BaSi (Cmcm) / PET-OMat-S (machine-learned potential) / volume 32.0 Å3/atom; vs lab value: volume 30.97 Å³/atom (diffraction)
MoNiSi4 (C2/m) / PET-OMat-S (machine-learned potential) / volume 14.6 Å3/atom
Pt₄Ni₃PdSi₈ (Pm) / PBEsol / volume 13.7 Å3/atom
ordered SnSe₀.₅Te₀.₅ (C2/m) / PBEsol / volume 28.6 Å3/atom
ThRu₂Ge₂ (I4/mmm) / MACE-MPA-0 (machine-learned potential) / volume 18.4 Å3/atom
GeO₂ (P4₃2₁2) / SevenNet-l3i5 (machine-learned potential) / volume 15.8 Å3/atom; vs lab value: GeO2 (P42/mnm): volume 9.21 Å³/atom (diffraction)
ordered YHfZr₁.₅Ti₀.₅ (Fmm2) / PET-OMat-S (machine-learned potential) / volume 24.2 Å3/atom
ordered PbS₀.₅Se₀.₅ (Pmn2₁) / MACE-MPA-0 (machine-learned potential) / volume 28.9 Å3/atom
ordered InAs₀.₅P₀.₂₅Sb₀.₂₅ (I4̄) / MACE-MPA-0 (machine-learned potential) / volume 30.3 Å3/atom
ordered Zr₀.₅Ti₀.₅O₂ (Pc) / PBEsol / volume 10.9 Å3/atom
ordered HfTe₁.₅S₁.₅ (Pm) / PBE+D3(BJ) / volume 25.3 Å3/atom
Zn₄S₃O (P3m1) / MACE-MPA-0 (machine-learned potential) / volume 18.2 Å3/atom
HfV₃ (Cmmm) / PBEsol / volume 15.0 Å3/atom
B1 AlAs / PET-OMAD-S (machine-learned potential) / volume 18.0 Å3/atom; vs lab value: AlAs (F-43m): volume 22.67 Å³/atom (diffraction)
stibioclaudetite (SbAsO₃) (P2₁/c) / PBE+D3(BJ) / volume 15.9 Å3/atom; vs lab value: volume 16.22 Å³/atom (diffraction)
CdAlCrS₄ (Imma) / r2SCAN+rVV10 / volume 19.3 Å3/atom